## Cs2ZnCl3F2 (space group Amm2, orthorhombic), uniaxially strained by +1% along [010]
DFT (PBEsol) results
cell volume per atom: 26.3 Å3/atom

## BiSe2 (space group C2/m, monoclinic), +1.5% (001) biaxial strain
GFN1-xTB (tight binding) results
cell volume per atom: 24.0 Å3/atom

## C10H8Cl2F2N2Pt (space group P-1), at 1.5 GPa
HSE06+D3(BJ) results
cell volume per atom: 10.6 Å3/atom
expt.: C10H8Cl2F2N2Pt (P-1) at ambient pressure: volume 11.95 Å³/atom (150 K, diffraction)

## TaMoCo3Cu (space group R3m, rhombohedral)
HSEsol results
cell volume per atom: 12.8 Å3/atom

## alpha-TeO2 (space group P4_12_12, tetragonal), uniaxially strained by -1% along [001]
TM results
cell volume per atom: 14.3 Å3/atom
expt.: unstrained TeO2 (P41212): volume 14.70 Å³/atom (diffraction)

## MgGa2O4 (space group Cmce)
vdW-DF2 results
cell volume per atom: 12.0 Å3/atom

## Mg5SnS4Te2 (space group P3m1, trigonal)
DFT (PBEsol) results
cell volume per atom: 27.5 Å3/atom

## Mg3S2Se (space group R3m, rhombohedral)
DFT (PBEsol) results
cell volume per atom: 23.7 Å3/atom

## Sc2TeSe (space group R3m, rhombohedral), ordered, space group R3m, 40% unlike pairs
DFT (r2SCAN) results
cell volume per atom: 22.8 Å3/atom

## ZrNbAl6 (space group Amm2, orthorhombic)
PET-MAD-S 1.6 (machine-learned potential) results
cell volume per atom: 16.4 Å3/atom

## Mg2LuTaO6 (space group R3)
MACE-MPA-0 (machine-learned potential) results
cell volume per atom: 11.8 Å3/atom

## Ga2BPAs2 (space group Imm2), +1% biaxial strain in the (001) plane
PET-OMat-S (machine-learned potential) results
cell volume per atom: 19.3 Å3/atom

## PtAgF6 (space group R-3), at 8 GPa
DFT (r2SCAN) results
cell volume per atom: 11.9 Å3/atom

## Ag2HgGeSe2Te2 (space group P1, triclinic)
DFT (PBEsol) results
cell volume per atom: 28.9 Å3/atom

## Sr2AgO2Br (space group R-3m, rhombohedral)
SOGGA results
cell volume per atom: 22.5 Å3/atom

## LiZrCu4 (space group F-43m)
mBEEF results
cell volume per atom: 13.7 Å3/atom

## CdHgS2 (space group Pna2_1, orthorhombic), -1.5% (001) biaxial strain
DFT (r2SCAN) results
cell volume per atom: 25.3 Å3/atom

## Np2Te5 (space group P4_2/nmc, tetragonal), uniaxially strained by +0.5% along [110]
DFT (PBEsol) results
cell volume per atom: 27.6 Å3/atom

## CSe2 (space group Pnma)
DFT (LDA) results
cell volume per atom: 25.0 Å3/atom

## D022 VAl3
HSEsol results
cell volume per atom: 14.1 Å3/atom

## Ta2NiAs (space group P21/m), +2% biaxial strain in the (100) plane
DFT (r2SCAN) results
cell volume per atom: 15.5 Å3/atom

## AuGaS2 (space group I-42d, tetragonal)
PBE0-1/3 results
cell volume per atom: 21.0 Å3/atom

## Sc5SiTe4 (space group I4/m, tetragonal), +1.5% (001) biaxial strain
DFT (PBEsol) results
cell volume per atom: 24.2 Å3/atom

## Ca2BiScS5 (space group Cmc21), at 6 GPa
DFT (r2SCAN) results
cell volume per atom: 21.4 Å3/atom

## TaW2Mo5 (space group P42/mmc)
DFT (PBEsol) results
cell volume per atom: 15.6 Å3/atom

## C18H14O2S2 (space group P-1, triclinic), 4 GPa
r²SCAN+D3(BJ)-ATM results
cell volume per atom: 8.6 Å3/atom
expt.: C18H14O2S2 (P-1) at ambient pressure: volume 10.94 Å³/atom (293 K, diffraction)

## Ni2SSe (space group P4_2/mcm, tetragonal)
DFT (r2SCAN) results
cell volume per atom: 17.0 Å3/atom

## Pb2Cd3SeTe4 (space group I4mm, tetragonal)
MACE-MPA-0 (machine-learned potential) results
cell volume per atom: 31.0 Å3/atom

## Y3GaSe4S2 (space group P1, triclinic), +1.2% (001) biaxial strain
DFT (r2SCAN) results
cell volume per atom: 25.4 Å3/atom

## C18H10Cl2O2S2 (space group P-1, triclinic), 0.5 GPa
rVV10 results
cell volume per atom: 10.6 Å3/atom
expt.: C18H10Cl2O2S2 (P-1) at ambient pressure: volume 11.20 Å³/atom (130 K, diffraction)

## Zr3TiC2In2 (space group P3m1, trigonal)
DFT (r2SCAN) results
cell volume per atom: 17.6 Å3/atom

## Bi2Se3 (space group R-3m, rhombohedral), 2 GPa
MACE-MPA-0 (machine-learned potential) results
cell volume per atom: 26.8 Å3/atom
expt.: Bi2Se3 (R-3m) at ambient pressure: volume 28.38 Å³/atom (diffraction)